First-principles data

r2SCAN gives monoclinic YCBr (C2/m) a V/N of 22 Å³ per atom.
In the lab, KTaO3 (Pm-3m) shows a volume of 12.69 Å³/atom (298 K, diffraction). r2SCAN gives cubic potassium tantalum oxide (KTaO3) (Fd-3m) a V/N of 15 Å³ per atom.
r2SCAN gives cubic thallium niobium oxide (Tl3NbO4) (I-43m) a V/N of 20 Å³ per atom.
r²SCAN+rVV10 predicts that Ca3MgSi2 (P21/m) has a V/N of 25 Å³ per atom.
r2SCAN predicts that orthorhombic intermetallic CaMgPd (Pnma) has a V/N of 22 Å³ per atom.
rev-vdW-DF2 gives tetragonal Tl2ReNCl4 (P4mm) a V/N of 27 Å³ per atom.
r²SCAN+rVV10 gives hexagonal calcium indium arsenide (CaIn2As2) (P63/mmc) a V/N of 26 Å³ per atom.
r2SCAN predicts that monoclinic yttrium scandium germanide (Y3Sc2Ge3) (Cm) has a V/N of 23 Å³ per atom.